Simulation summary

## Ni2Co2SiGe3 (space group Pm)
LAK results
electronic density of states near the Fermi level (within about 0.2 eV): 0.242 states/eV per atom

## Pt6BiSb (platinum bismuth antimonide) (space group I4mm)
DFT (LDA) results
remark: doubtful
electronic density of states near the Fermi level (within about 0.2 eV): 0.269 states/eV per atom

## NiCu3Al4 intermetallic (space group P4/mmm), (110) in-plane biaxial strain of +1.5%, no out-of-plane cell relaxation
DFT (PBE) results
electronic density of states near the Fermi level (within about 0.2 eV): 0.246 states/eV per atom

## Fe4C (space group Pm-3m), on the lattice of Fe4N
LAK results
electronic density of states near the Fermi level (within about 0.2 eV): 0.588 states/eV per atom
spin polarisation in the vicinity of the Fermi level: -63.49 %
highest spin moment of any atom: 3.130 μ_B

## YScFe4 (space group F-43m)
revPBE results
electronic density of states near the Fermi level (within about 0.2 eV): 0.791 states/eV per atom
spin polarisation in the vicinity of the Fermi level: 13.23 %
highest spin moment of any atom: 1.705 μ_B

## Si4C3Ge (space group Amm2), uniaxial strain ε = -1% along [001]
DFT (LDA) results
electronic density of states near the Fermi level (within about 0.2 eV): 0.097 states/eV per atom

## CrAsSe4, sheet
DFT (PBEsol) results
electronic density of states near the Fermi level (within about 0.2 eV): 0.478 states/eV per atom
spin polarisation in the vicinity of the Fermi level: 27.89 %
highest spin moment of any atom: 2.353 μ_B

## TaTiRu3Co3 (space group P4mm), -3% biaxial strain in the (001) plane
DFT (r2SCAN) results
electronic density of states near the Fermi level (within about 0.2 eV): 1.060 states/eV per atom
E_strained − E_unstrained: 25.81 meV/atom
⟨σ∥⟩ (tension positive): -11.02 GPa

## BiSb (bismuth antimonide) (space group Fm-3m)
AM05 results
remark: doubtful
electronic density of states near the Fermi level (within about 0.2 eV): 0.187 states/eV per atom
energy per atom referenced to the R3m structure: 46.99 meV/atom

## MoRe3 intermetallic (space group I4/mmm)
DFT (PBE) results
electronic density of states near the Fermi level (within about 0.2 eV): 0.819 states/eV per atom
avg. Fermi velocity vF: 6.844 10⁵ m/s
energy per atom referenced to the Pmm2 structure: -5.01 meV/atom

## Fe4Co3Ni (space group P4/mmm), +1.5% uniaxial strain along [110]
DFT (PBE) results
electronic density of states near the Fermi level (within about 0.2 eV): 0.999 states/eV per atom
spin polarisation in the vicinity of the Fermi level: -70.84 %
highest spin moment of any atom: 2.823 μ_B
E_strained − E_unstrained: 0.342 meV/atom
longitudinal stress in uniaxial tension (+) or compression (−): 0.825 GPa

## AgCu4Al5 intermetallic (space group C2/m), uniaxial strain ε = +3.6% along [010]
LAK results
electronic density of states near the Fermi level (within about 0.2 eV): 0.201 states/eV per atom

## InTlSe2 (space group I4/mcm), +1.5% biaxial strain in the (001) plane, other dimensions held
DFT (LDA) results
electronic density of states near the Fermi level (within about 0.2 eV): 0.255 states/eV per atom
E_strained − E_unstrained: 1.595 meV/atom
⟨σ∥⟩ (tension positive): 0.751 GPa

## TiCoNiSi3 (space group R3m), -1% biaxial strain in the (0001) plane
DFT (PBE) results
electronic density of states near the Fermi level (within about 0.2 eV): 0.457 states/eV per atom
E_strained − E_unstrained: 2.378 meV/atom
⟨σ∥⟩ (tension positive): -2.554 GPa

## Ti2AuCu (space group P4mm)
WC results
electronic density of states near the Fermi level (within about 0.2 eV): 0.554 states/eV per atom
avg. Fermi velocity vF: 3.915 10⁵ m/s

## Hg2Zn2As2BrCl (space group P3m1), on the lattice of Hg2Zn2P2BrCl
DFT (PBEsol) results
electronic density of states near the Fermi level (within about 0.2 eV): 0.141 states/eV per atom

## Au3Sn intermetallic (space group P-6m2), under an applied pressure of 7.5 GPa
LAK results
electronic density of states near the Fermi level (within about 0.2 eV): 0.286 states/eV per atom
avg. Fermi velocity vF: 12.15 10⁵ m/s

## LuTiNbAl intermetallic (space group Pmm2)
DFT (PBEsol) results
electronic density of states near the Fermi level (within about 0.2 eV): 1.172 states/eV per atom
avg. Fermi velocity vF: 2.391 10⁵ m/s

## InBi intermetallic (space group P6_3mc)
PW91 results
remark: doubtful
electronic density of states near the Fermi level (within about 0.2 eV): 0.059 states/eV per atom

## IrCo2Ni intermetallic (space group P2_1/m)
DFT (PBE) results
electronic density of states near the Fermi level (within about 0.2 eV): 1.250 states/eV per atom
spin polarisation in the vicinity of the Fermi level: -21.53 %
highest spin moment of any atom: 1.686 μ_B

## Pd2Ni2GeSi3 (space group Pm), +0.75% biaxial strain in the (010) plane
DFT (r2SCAN) results
electronic density of states near the Fermi level (within about 0.2 eV): 0.263 states/eV per atom
E_strained − E_unstrained: 1.015 meV/atom
⟨σ∥⟩ (tension positive): 1.227 GPa

## CuBiH4 (copper bismuth hydride) (space group Cmmm), under an applied pressure of 4 GPa
r2SCAN+D3(BJ)-ATM results
remark: doubtful: it relaxed to a cell whose proportions differ from the given one's by over 8%
electronic density of states near the Fermi level (within about 0.2 eV): 0.192 states/eV per atom

## Ti3WCN3 (space group P3m1)
WC results
electronic density of states near the Fermi level (within about 0.2 eV): 0.650 states/eV per atom

## MoAlGe (molybdenum aluminum germanide) (space group P3_212)
SCAN results
electronic density of states near the Fermi level (within about 0.2 eV): 0.552 states/eV per atom

## eta2-CuAl, biaxially strained by -2.4% in the (001) plane
DFT (LDA) results
electronic density of states near the Fermi level (within about 0.2 eV): 0.197 states/eV per atom
E_strained − E_unstrained: 13.10 meV/atom
⟨σ∥⟩ (tension positive): -6.536 GPa

## LaCu5 intermetallic (space group P6/mmm), at the lattice parameters of LaCo5
MS2 results
electronic density of states near the Fermi level (within about 0.2 eV): 0.618 states/eV per atom

## ThGa intermetallic (space group R-3m)
rVV10+SOC results
remark: doubtful: it relaxed to a cell whose proportions differ from the given one's by over 8%
electronic density of states near the Fermi level (within about 0.2 eV): 0.931 states/eV per atom
avg. Fermi velocity vF: 4.144 10⁵ m/s
energy per atom referenced to the Pnma structure: 258.7 meV/atom

## NiPdGeSi (space group Pmc2_1)
DFT (PBEsol) results
electronic density of states near the Fermi level (within about 0.2 eV): 0.284 states/eV per atom

## WMn3P2As2 (space group Pm), (001) in-plane biaxial strain of +3.6%, no out-of-plane cell relaxation
DFT (r2SCAN) results
electronic density of states near the Fermi level (within about 0.2 eV): 0.477 states/eV per atom
spin polarisation in the vicinity of the Fermi level: -8.60 %
highest spin moment of any atom: 2.859 μ_B

## PtSi4 (platinum silicide) (space group P4/nbm), uniaxial strain ε = -4.5% along [100]
PW91 results
remark: doubtful: the k-mesh, or the interpolation on it, may be too coarse
electronic density of states near the Fermi level (within about 0.2 eV): 0.303 states/eV per atom

## TiAl2 intermetallic (space group Cmmm)
DFT (LDA) results
electronic density of states near the Fermi level (within about 0.2 eV): 0.427 states/eV per atom

## AlFe2B2 MAB phase
LDA (VWN) results
electronic density of states near the Fermi level (within about 0.2 eV): 0.583 states/eV per atom
spin polarisation in the vicinity of the Fermi level: -10.15 %
highest spin moment of any atom: 1.173 μ_B
observed: ordered moment = 1.22 μB (for Fe, 5 K, SQUID saturation magnetization per Fe atom)